Calculations on C<sub>12</sub>H<sub>4</sub>N<sub>2</sub>S<sub>2</sub> (P-1, no. 2) with HISS yield a calculated bandgap energy of 1.20 eV.
Calculations on Ta<sub>4</sub>Rh<sub>5</sub>P<sub>5</sub> (I-4, no. 82) (P = 4 GPa) with GGA-PBEsol yield a calculated bandgap energy of 0.89 eV.
With TASK, we obtain for LaBi<sub>2</sub>O<sub>4</sub>Cl (P4/mmm, no. 123) (biaxially strained by +1% in the (001) plane) a calculated bandgap energy of 2.39 eV. In the lab, unstrained LaBi2O4Cl (P21/c) shows a band gap of 2.79 eV (powder, optical absorption edge).
Calculations on PbZnSeTe (Cc, no. 9) (fixed CdZnSeTe cell) with HSE yield a calculated bandgap energy of 0.93 eV.
With r²SCAN, we obtain for Pd<sub>5</sub>AuBi<sub>4</sub> (Immm, no. 71) (fixed Pd<sub>5</sub>AuSn<sub>4</sub> cell) a calculated bandgap energy of 0.00 eV.
Calculations on Mn3Si (Pm-3n) (spins alternating (111) planes) with r²SCAN yield a calculated bandgap energy of 0.00 eV. Experimentally, Mn3Si (Fm-3m) has a band gap of 0 eV (a metal, no gap).
With HSE06+D3(BJ), we obtain for C16H6S6 (C2/c) (at 0.5 GPa) a calculated bandgap energy of 2.10 eV.
Calculations on NiPtAu2Ag4 (Pm) with GGA-PBEsol yield a calculated bandgap energy of 0.00 eV.
Calculations on K2SiS3 (C2/m) with HSE12s yield a calculated bandgap energy of 3.84 eV.
With r²SCAN, we obtain for Pt5Ni3 (P4/mmm) (no spin) a calculated bandgap energy of 0.00 eV.
Calculations on naphthalene (C<sub>10</sub>H<sub>8</sub>) with HSE06+D3(BJ) yield a calculated bandgap energy of 3.94 eV. Experimentally, C10H8 (P21/c) has an optical gap of 3.9 eV (lowest singlet exciton).
With HSE, we obtain for Cr<sub>2</sub>Te<sub>2</sub>ClI (Pmm2, no. 25) (fixed Cr<sub>2</sub>Se<sub>2</sub>ClI cell) a calculated bandgap energy of 0.00 eV.
Calculations on GeTe3 (P21/m) with HSE yield a calculated bandgap energy of 0.00 eV.
With optB88-vdW, we obtain for Ga<sub>6</sub>AlSb<sub>6</sub>As (R3m, no. 160) (P = 2 GPa) a calculated bandgap energy of 0.00 eV.
Calculations on Ge2SiN4 (Fd-3m) with WC yield a calculated bandgap energy of 1.67 eV.
Calculations on RuNi<sub>5</sub>Cu<sub>2</sub> (P-6m2, no. 187) (P = 10 GPa) with r²SCAN yield a calculated bandgap energy of 0.00 eV.